Simulation summary

Crystal & Space group & Case & lab value & Functional & Remark & Result \\
\hline
monoclinic ZrSnGe4Si2O16 & No. 8 & under uniaxial strain of -2.4% in the [001] direction & - & SevenNet-0 (machine-learned potential) & - & V/N 9.9 Å^3/atom \\
monoclinic lithium tantalum iron oxide Li4TaFe3O8 & No. 3 & - & - & PBE+U & - & cell parameter a 5.207 angstrom; unit-cell parameter b 6.171 angstrom; lattice parameter c 5.207 angstrom; cell angle beta (conventional cell) 108.9 deg \\
orthorhombic hafnium niobium titanium oxide HfNbTi2O8 & No. 35 & external pressure of 2.5 GPa & - & GGA-PBEsol & doubtful & N(E) within ~0.4 eV of EF 0.347 states/eV per atom; spin polarisation near the Fermi level 34.76 % \\
GeTi3O8 & R3m & +3.6% biaxial strain in the (0001) plane & - & GFN1-xTB (tight binding) & - & V/N 21.8 Å^3/atom \\
trigonal NbSiC2 & No. 164 & - & - & GGA-PBEsol & - & V/N 11.6 Å^3/atom \\
ScInO3 & R3c & +2% biaxial strain in the (0001) plane & - & GGA-PBEsol & - & calculated lowest direct bandgap 2.703 eV \\
SnGeSe4 & P-3m1 & +2% biaxial strain in the (0001) plane & - & r2SCAN+D3(BJ) & - & ΔE vs. the undeformed cell 8.071 meV/atom; mean biaxial stress (tension positive) 2.567 GPa \\
tetragonal bismuth chromium oxide BiCrO3 & No. 99 & - & BiCrO3 (C2/c): ordered moment 2.55 μB (for Cr, by neutron diffraction) & DFT-LDA & not the ground state & largest local magnetic moment (spin contribution) 2.436 μ_B \\